Calculations on NbBiCa₂O₆ (P4/mmm) with GGA-PBE yield a V/N of 15.2 Å3/atom.
Calculations on a sheet of Sb₂Ge₃O₉ (in-plane uniaxial ε = +1.5%, ⊥ shortest lattice translation) with r²SCAN yield an electron affinity (EA) of 2.03 eV.
Calculations on titanium aluminide (Pm3̄m) (fixed ScAl cell) with PBEsol+U yield a DOS within ~0.2 eV of EF of 1.477 states/eV per atom and a ⟨vF⟩ of 2.402 10⁵ m/s.
With GGA-PBE, we obtain for Gd₂MgGe₂ (P4/mbm) (under uniaxial strain of +1.5% in the [001] direction) a ⟨ε⊥⟩ of -0.442 %.
Calculations on Cd₆S₃Se₂Te (Cm) (under uniaxial strain of -0.5% in the [100] direction) with LDA yield a total energy per atom referenced to zero strain of 0.117 meV per atom and a uniaxial tensile stress (negative in compression) of -0.238 GPa.
Calculations on Zn₃Be₂S₄Se (R3m) with GGA-PBEsol yield a crystal density of 3.939 g cm⁻³, an average nearest-neighbour interatomic distance of 2.198 Å, an a of 3.680 Å, a c of 45.43 Å and a mean bond length between the Be site and its 4 nearest neighbours of 2.178 Å.
With PET-MAD-S 1.6+D3(BJ) (machine-learned potential), we obtain for LuYO₃ (R3c) (under uniaxial strain of -0.75% in the [112̄0] direction) a total energy per atom referenced to zero strain of 0.432 meV per atom and a uniaxial tensile stress (negative in compression) of -1.346 GPa.
Calculations on rocksalt niobium carbide (Fm3̄m) (fixed NbN cell) with PET-MAD-S 1.6 (machine-learned potential) (remark: without LO-TO splitting) yield an ω_max(Γ) of 474 cm^-1. When unstrained NbC (Fm-3m) is measured, the zone-centre TO phonon is 567 cm⁻¹ (zone-centre optical mode, TO and LO not distinguished).
With MACE-MPA-0 (machine-learned potential), we obtain for Al₈Cu₃Rh (C2) a min. optical phonon freq. at Γ (imag. as negative) of 91.88 cm^-1.
Calculations on SrRuO3 (Pnma) with r²SCAN yield a maximum distance from Ru to its first-shell neighbors of 1.990 Å.
With PET-OMat-S (machine-learned potential), we obtain for Cd5Hg3S7Se (R3m) (+3% uniaxial strain along [0001]) a total energy per atom referenced to zero strain of 4.829 meV per atom and a uniaxial tensile stress (negative in compression) of 1.946 GPa.
With r²SCAN, we obtain for BiCd₃NAs₂ (P6̄m2) an a of 4.399 Å, a c of 11.07 Å, a crystal density of 6.358 g cm⁻³, an average nearest-neighbour interatomic distance of 2.468 Å, a shortest bond length from N to its first coordination sphere of 2.410 Å and a maximum distance from N to its first-shell neighbors of 2.540 Å.
With GGA-PBEsol, we obtain for AgBiO₂ (R3̄m) a Voigt–Reuss–Hill shear modulus of 16.93 GPa, a polycrystalline Young's modulus (Hill) of 48.02 GPa, a single-crystal elastic constant C11 of 121.9 GPa, a single-crystal elastic constant C12 of 62.26 GPa and a single-crystal elastic constant C13 of 90.04 GPa.
With GGA-PBEsol, we obtain for Co₂Rh₃Ru (C2/m) (under biaxial strain of +2.4% in the (001) plane, other dimensions fixed) (remark: doubtful) a total energy per atom referenced to zero strain of 26.66 meV per atom.
With revPBE+D3, we obtain for CdPTe3 (C2/m) a theoretical direct band gap of 0.587 eV.
Calculations on CoAgCu (P3m1) with EAM (force field) yield a bulk modulus B of 134 GPa.
Calculations on TaAu₃Se₃S (R3m) with revPBE yield an electron effective mass of 0.19 m_e.
Calculations on BiAgLi₂ (Cmcm) with MACE-MPA-0 (machine-learned potential) (remark: without LO-TO splitting) yield an ω_max(Γ) of 343 cm^-1.
Calculations on GeSi3 (C2) (-1.5% biaxial strain in the (001) plane) with MACE-MPA-0 (machine-learned potential) yield a min. optical phonon freq. at Γ (imag. as negative) of 85.23 cm^-1.
Calculations on a sheet of cobalt dioxide with GGA-PBEsol yield a workfunction of 7.60 eV.
Calculations on Zn₃Mg₂S₄Se (R3m) with PET-MAD-S 1.6+D3(BJ) (machine-learned potential) yield a min. optical phonon freq. at Γ (imag. as negative) of 39.47 cm^-1.
Calculations on In2Ga6Te3Se5 (P3m1) (+2.4% shear strain between [1-100] and [0001]) with PBE+D3(BJ) yield a theoretical electronic band gap of 0.34 eV.
With MACE-MPA-0 (machine-learned potential), we obtain for CuPt-ordered InP₀.₅As₀.₅ (R3m) (-2% (0001) biaxial strain) (remark: without LO-TO splitting) an ω_max(Γ) of 296 cm^-1.
With GGA-PBE, we obtain for InSc₂N₃ (Immm) a min. optical phonon freq. at Γ (imag. as negative) of 129.8 cm^-1.
With GGA-PBEsol, we obtain for MgLiRbF₄ (P4/mmm) a V/N of 14.9 Å3/atom.
With GGA-PBEsol, we obtain for a sheet of ordered Sn₀.₅Ge₀.₅Se (+3.2% in-plane uniaxial strain perpendicular to the shortest lattice vector, other dimensions fixed) (remark: without LO-TO splitting) an ω_max(Γ) of 226 cm^-1.
With GGA-PBEsol, we obtain for ordered Ge₀.₂₅Si₀.₇₅C (P3m1) (+0.75% (0001) biaxial strain) a V/N of 10.9 Å3/atom.
With GGA-PBEsol, we obtain for Cu2CdSiSe4 (I-4) (+2.4% biaxial strain in the (001) plane) a relative change in the (001) interplanar spacing of -3.223 %.
With GGA-PBE, we obtain for RuNb₃CN₂ (I4mm) (at a pressure of 4 GPa) a theoretical electronic band gap of 0.00 eV.
Calculations on cattierite (cobalt disulfide) with GGA-PBEsol yield a net magnetization of 0.28 Bohr magnetons per atom. When CoS2 (Pa-3) is measured, the saturation moment per atom is 0.3033 μB (pyrite, single crystal, magnetometry).
With MACE-MPA-0 (machine-learned potential), we obtain for Ti₃Sr₂BaO₉ (P3̄m1) (-2% (0001) biaxial strain) a V/N of 12.2 Å3/atom.
With PET-MAD-S 1.6 (machine-learned potential), we obtain for LaLi₄Ba (F4̄3m) a Voigt–Reuss–Hill shear modulus of 4.99 GPa, a polycrystalline Young's modulus (Hill) of 13.38 GPa, a single-crystal elastic constant C11 of 20.67 GPa, a single-crystal elastic constant C12 of 10.74 GPa and a single-crystal elastic constant C44 of 5.00 GPa.